Crystal	Space group	System	Method	Remark	Result	expt.
In2Ga3P2As3	R3m	-	DFT-PBEsol	-	elastic constant C44 32.31 GPa; Poisson's ratio (Hill average) 0.268; Vickers hardness (empirical estimate) 5.538 GPa; longitudinal speed of sound in a polycrystal 4.777 km/s; transverse speed of sound in a polycrystal 2.689 km/s; elastic Debye temperature 309.9 K	-
Zn3AsBr3	Pm, no. 6	-	DFT-PBEsol	-	bulk modulus 24 GPa	-
RaLi2SiS4	I-42m, no. 121	-	DFT (r2SCAN)	-	lowest optical phonon at the zone centre (negative if imaginary) 81.73 cm⁻¹; mean electronic relative permittivity 4.186; long-wavelength refractive index (mean over directions) 2.046; birefringence (extraordinary less ordinary index) 0.018	-
AgYSe2	P3m1, no. 156	-	DFT (r2SCAN)	-	computed band gap 2.13 eV	-
Ga3Fe2Mn	Cmmm, no. 65	-	r²SCAN+rVV10	-	net magnetic moment 0.00 μB per atom	-
Ir2NbHfCa	I-4m2, no. 119	-	DFT-PBEsol	-	computed band gap 0.00 eV	-
VAg3Te4	P-43m, no. 215	-	DFT-PBEsol	doubtful	mean electron effective mass 2.79 electron masses	-
K2CsI3	P-3m1, no. 164	-	PET-OMat-S (machine-learned potential)	-	formation energy -1.62 eV per atom	-
Mg2TiO4	P-3m1	-	GW (G0W0@HSE06)	-	computed smallest direct gap 7.253 eV	-
SnMn2CdO6	R3, no. 146	-	DFT (r2SCAN)	-	formation energy -1.83 eV per atom	-
Pb7Sn3	C2/m	-	vdW-DF-cx	-	density of states within about 0.2 eV of the Fermi level 0.496 states/eV per atom	-
Na2GeBr4	Cmmm, no. 65	-	DFT-PBEsol	-	volume 29.2 Å³ per atom	-
HfPb	Cmcm	-	DFT-PBEsol	-	volume 23.8 Å³ per atom	-
AlAg6Cd	P-6m2, no. 187	-	r²SCAN+D3(BJ)	-	density of states within about 0.2 eV of the Fermi level 0.321 states/eV per atom	-
HgMn3S3Te	Pmm2, no. 25	-	SevenNet-0 (machine-learned potential)	not the ground state	shear modulus (Hill average) 13.85 GPa; Young's modulus (Hill average) 38.15 GPa; Poisson's ratio (Hill average) 0.378; longitudinal speed of sound in a polycrystal 3.836 km/s; transverse speed of sound in a polycrystal 1.700 km/s; elastic Debye temperature 194.0 K	-
RuO2	P42/mnm	+1% biaxial strain in the (110) plane	r²SCAN+SOC	-	volume 10.6 Å³ per atom	unstrained RuO2 (P42/mnm): volume 10.46 Å³/atom (diffraction)
VCsCl6	R-3, no. 148	-	AM05	-	volume 30.8 Å³ per atom	-
In2CdSiAsP3	Cm, no. 8	-	r²SCAN+rVV10	-	mean electron effective mass 0.12 electron masses	-
CdZn3Se2Te2	Cm	+3.6% biaxial strain in the (001) plane	PET-MAD-S 1.6+D3(BJ) (machine-learned potential)	-	lowest optical phonon at the zone centre (negative if imaginary) 42.90 cm⁻¹	-
Ga2Al2AsBi3	P3m1, no. 156	-	optPBE-vdW	without LO-TO splitting	highest zone-center phonon frequency 281 cm⁻¹	-
MnPd2In	Fm-3m	+0.75% biaxial strain in the (001) plane	r²SCAN+SOC	-	net magnetic moment 1.12 μB per atom	-
MgSe	P42/mnm, no. 136	external pressure of 1.5 GPa	hybrid DFT (HSE06)	-	computed smallest direct gap 3.743 eV	MgSe (zincblende, F-43m) at ambient pressure: band gap 4.0 eV
AlBNP	Pmm2	-	DFT (r2SCAN)	-	volume 11.2 Å³ per atom	-
TiHfN2S	I4mm, no. 107	(001) in-plane biaxial strain of -0.5%	DFT-PBEsol	-	lowest optical phonon at the zone centre (negative if imaginary) 55.95 cm⁻¹	-
4H-ZnS	P63mc, no. 186	+0.5% uniaxial deformation along [0001]	DD-r²SCANH	doubtful: the result may owe much to the strain of another method's geometry	computed smallest direct gap 3.731 eV	unstrained ZnS (4H, P63mc): band gap 3.85 eV
AgCu2Au3	C2/m, no. 12	-	AM05	doubtful: it includes the strain energy of another functional's geometry	formation energy -0.03 eV per atom	-
Li2NaKTe2	P4mm, no. 99	-	PET-MAD-S 1.6 (machine-learned potential)	-	elastic constant C44 10.64 GPa; Poisson's ratio (Hill average) 0.269; longitudinal speed of sound in a polycrystal 3.480 km/s; transverse speed of sound in a polycrystal 1.957 km/s; elastic Debye temperature 214.6 K	-
Ni3Ir5Co	P31m, no. 157	-	PBEsol+DMFT	-	largest lasting moment of a d shell in the paramagnet 0.465 μB; largest instantaneous moment of a d shell 1.571 μB; mass enhancement of the quasiparticles 1.438	-
Ga6AlBi7	R3m	-	DFT (LDA)	-	density of states within about 0.4 eV of the Fermi level 0.096 states/eV per atom	-
ZnSnSeTe	Pmn21, no. 31	-	r²SCAN+rVV10	-	lowest optical phonon at the zone centre (negative if imaginary) 16.08 cm⁻¹	-
AuPt	Pmmn	-	DFT (r2SCAN)	-	density of states within about 0.2 eV of the Fermi level 0.888 states/eV per atom; mean Fermi velocity 3.812 10⁵ m/s; Drude plasma energy (mean over directions) 6.093 eV; resistivity times mean free path, ρλ (mean over directions) 7.749 10⁻¹⁶ Ω m²	-
MgPb3Sn2Te6	C2/m	-	DFT-PBEsol	-	hole mass (harmonic mean over directions) 0.127 m_e	-